Calculated properties

NbTaCSi in R3m / vdW-DF / D(E) averaged from about 0.2 eV below to about 0.2 eV above E_F 0.683 states/eV per atom / mean Fermi velocity ⟨v_F⟩ 4.897 10⁵ m/s
ScBN2 in P-3m1 / DFT-LDA / computed energy gap 0.00 eV
SnTiPb2O6 in #25 / revTPSS (remark: doubtful: it includes the strain energy of another functional's geometry) / ΔH_f -1.92 eV per atom
Nb2TaCN2 in #44, (001) biaxial strain, ε = -1.5% / GGA-PBEsol / atomic volume 10.6 Å^3/atom
AlB5As6 in #38, external pressure of 2 GPa / PW91 (remark: doubtful) / D(E) averaged from about 0.4 eV below to about 0.4 eV above E_F 0.096 states/eV per atom
SnCdS2 in #140 / GGA-PBEsol (remark: doubtful) / a 8.307 Å
Cd10SSe9 in Cm / SevenNet-0 (machine-learned potential) / atomic volume 29.6 Å^3/atom
GaSc2N3 in #156 / GGA-PBEsol / atomic volume 13.2 Å^3/atom
Ga2Ca5As6 in #55, (100) biaxial strain, ε = -1.2% / r²SCAN / atomic volume 23.5 Å^3/atom; vs measured: unstrained Ga2Ca5As6 (Pbam): volume = 23.90 Å³/atom (diffraction)
Ni7CoGe4Si4 in #6 / r²SCAN / a 5.183 Å / cell parameter along the b axis 3.373 Å / lattice parameter c 11.47 Å / mass per unit volume 7.226 g/cm3 / mean distance to the closest neighbouring atom 2.290 Å / conventional unit-cell parameter β 90.00 deg
cubic CdKF3 in #221 / GW (G0W0 from PBE) / computed min. direct gap 8.018 eV
InCd2Ag4Pd in #166, external pressure of 6 GPa / GGA-PBE / atomic volume 17.8 Å^3/atom
Fe2CaS4 in #141 / GGA-PBE / atomic volume 18.5 Å^3/atom
GaB3P4 in #215 / DFT-LDA / effective mass of electrons 0.23 m_0
GaLi2Sr in #166 / r²SCAN / D(E) averaged from about 0.2 eV below to about 0.2 eV above E_F 0.514 states/eV per atom / mean Fermi velocity ⟨v_F⟩ 4.438 10⁵ m/s
Ag2H2OSe in #6, under +1.5% shear between [010] and [100] / GGA-PBEsol / strain energy 0.037 meV atom⁻¹ / tangential stress 0.068 GPa
Ag2PbGeSe4 in I-4, +2% uniaxial strain along [110] / GGA-PBE / atomic volume 29.8 Å^3/atom
CuPt in #166 / EAM (force field) / atomic volume 13.3 Å^3/atom
AlGaCu2O4 in #164 / SevenNet-0 (machine-learned potential) (remark: without LO-TO splitting) / highest Γ-point phonon frequency 751 cm^-1
WMoPt2 in Pm / revTPSS / D(E) averaged from about 0.2 eV below to about 0.2 eV above E_F 0.751 states/eV per atom
LuYCl6 in #5, -1% [100] uniaxial strain / PBE0 / computed energy gap 6.80 eV
AlScGa4In2Se12 in #1 / GGA-PBE / computed energy gap 0.66 eV
ZnSe2 in #194 / PBE+D3(BJ) / mass per unit volume 6.136 g/cm3 / mean distance to the closest neighbouring atom 2.584 Å / a 3.647 Å / lattice parameter c 10.50 Å / minimum distance from Zn to any other atom 2.584 Å
AlGaInAs3 in #44, (100) biaxial strain, ε = -1.5% / PET-OMAD-S (machine-learned potential) / atomic volume 24.1 Å^3/atom
Cd3S2Se in #12, (001) biaxial strain, ε = -1.2% / GGA-PBEsol / distance from Se to its farthest first-shell neighbor 2.855 Å / perpendicular strain ε_⊥ along the (001) normal 1.118 %
HfSe2, sheet / GGA-PBE / average two-dimensional elastic modulus E_2D 69.93 N/m
Si7Ge in #8 / GFN1-xTB (tight binding) / atomic volume 22.3 Å^3/atom
Na6AsPS4Se4 in P1, -1% biaxial strain in the (001) plane / PBE+D3(BJ) / computed energy gap 0.98 eV
rock-salt HfN in #225 / DFT-LDA / D(E) averaged from about 0.2 eV below to about 0.2 eV above E_F 0.302 states/eV per atom
BaFCl in #129 / optB88-vdW / computed energy gap 5.83 eV
Al2YLaO6 in #44 / DFT-LDA / effective mass of electrons 0.81 m_0
NiAs-type BiNi, +2% [0001] uniaxial strain / r²SCAN / average Poisson strain -0.739 %